Computed values

* tetragonal Ta₄MoFe₃ [I4/mmm]: MACE-MPA-0 (machine-learned potential) bulk modulus B 223 GPa
* MgAl2O4 spinel [Fd-3m], -0.75% uniaxial strain along [111]: DFT-r2SCAN median optical excitation energy 13.95 eV, strain energy 0.671 meV/atom, axial stress under uniaxial loading (tensile positive) -2.801 GPa
* orthorhombic La₂InTe [Imma]: DFT-PBEsol ρ 6.481 g/cm^3, ⟨dNN⟩ 3.201 Å, a-axis length 8.931 Å, b lattice parameter 12.87 Å, lattice constant c 9.278 Å
* rhombohedral MnInF₆ [R-3m]: HISS maximum atom-resolved spin moment 2.613 Bohr magnetons
* tetragonal TiRh₄Zn₂Ge [P4/mmm], ordered P4/mmm structure with 100% unlike-atom pairs: vdW-DF-cx N(E) within ~0.4 eV of EF 0.349 states/eV per atom
* tetragonal U₂RhIn₈ [P4/mmm]: DFT (LDA) (remark: not the ground state) calculated band-gap energy 0.00 eV; vs experimental value: band gap = 0 eV (a metal, no gap)
* triclinic ordered TiS₀.₅Se₁.₅ [P-1]: r2SCAN+D3(BJ) N(E) within ~0.4 eV of EF 0.232 states/eV per atom
* Rh2CuAl [P2/m], on the lattice of Ni2CuAl: LAK N(E) within ~0.2 eV of EF 0.448 states/eV per atom